antifluorite beryllium carbide, +1.6% biaxial strain parallel to (001), zero out-of-plane strain by GW (G0W0 from PBE) → calculated E_gap 1.72 eV
ordered Zn₀.₇₅Hg₀.₂₅Te (space group P-43m) by PBEsol → calculated E_gap 0.64 eV
BN (space group P63/mmc) by PBEsol → calculated E_gap 1.57 eV [experiment: BN (phase not stated): band gap = 6.0 eV (indirect)]
3R-copper indium oxide, external pressure of 3 GPa by HSEsol → calculated E_gap 1.81 eV
cubic Laves phase SrPd2 (space group Fd-3m) by PBEsol → calculated E_gap 0.00 eV
rock-salt BaS (space group Fm-3m), +0.75% biaxial strain in the (111) plane by GW (G0W0 from PBE) → calculated E_gap 3.44 eV [experiment: unstrained BaS (Fm-3m): band gap = 3.78 eV]
Al3P2Sb (space group I-4m2), on the lattice of Ga3P2Sb by HSE06@PBE → calculated E_gap 1.59 eV
zinc-blende CdTe (space group F-43m) by GW (G0W0 from PBEsol) → calculated E_gap 1.32 eV [experiment: band gap = 1.47 eV (300 K)]
ordered CdTe₀.₇₅S₀.₂₅ (space group Cm) by HSE06@PBE → calculated E_gap 1.12 eV
rhombohedral Al4C3 (space group R-3m), -0.8% biaxial strain in the (0001) plane by PBE+D3 → calculated E_gap 1.30 eV [experiment: unstrained Al4C3 (R-3m): band gap = 2.3 eV (single crystal, optical absorption)]
antifluorite Li2S (space group Fm-3m) by PBE0@PBE → calculated E_gap 4.99 eV
MgO (space group Fm-3m), +1.2% biaxial strain in the (001) plane by r²SCAN+D3(BJ) → calculated E_gap 5.68 eV [experiment: unstrained MgO (Fm-3m): band gap = 7.77 eV]
cubic strontium chloride, under biaxial strain of +1% in the (110) plane by PBE+D3(BJ) → calculated E_gap 5.15 eV [experiment: unstrained SrCl2 (Fm-3m): band gap = 7.5 eV (Cl K and L2)]
CNTiW (space group P4/mmm) by PBEsol → calculated E_gap 0.00 eV
AlBN₂ (space group P3m1), uniaxially strained by -0.75% along [1-100] by HSE06@PBE → calculated E_gap 5.51 eV
rock-salt calcium selenide (space group Fm-3m), under biaxial strain of +1% in the (001) plane by GW (G0W0 from PBEsol) → calculated E_gap 3.57 eV [experiment: unstrained CaSe (NaCl structure, Fm-3m): band gap = 3.85 eV (2 K, indirect, X-Gamma)]